DFT results

Sc-Ag-Zn compound ScAgZn6 (P4/mmm) | r2SCAN | ρ 7.264 g/cm3 | average nearest-neighbor distance ⟨dNN⟩ 2.726 Å | lattice parameter along the a axis 4.172 Å | cell length c 7.161 Å | average of the 12 shortest interatomic distances from the Sc site 2.847 Å
HfTa3Si2C6 (P3m1) | r2SCAN | ρ 8.924 g/cm3 | average nearest-neighbor distance ⟨dNN⟩ 1.989 Å | lattice parameter along the a axis 3.315 Å | cell length c 16.62 Å | average of the 4 shortest interatomic distances from the Hf site 2.133 Å
LaScAg2Cd2As4 (P3m1) | HSE06 | ρ 6.764 g/cm3 | average nearest-neighbor distance ⟨dNN⟩ 2.744 Å | lattice parameter along the a axis 4.326 Å | cell length c 27.99 Å | average of the 7 shortest interatomic distances from the As site 2.829 Å
nitric oxide (P2_1/c) | rev-vdW-DF2 | ρ 1.855 g/cm3 | average nearest-neighbor distance ⟨dNN⟩ 1.374 Å | lattice parameter along the a axis 4.423 Å | lattice parameter b 3.684 Å | cell length c 7.633 Å | β (conventional cell) 120.2 deg; vs measured: density = 1.556 g/cm³ (solid, 78 K), b = 3.96 Å (X-ray diffraction, on the paper's own axes)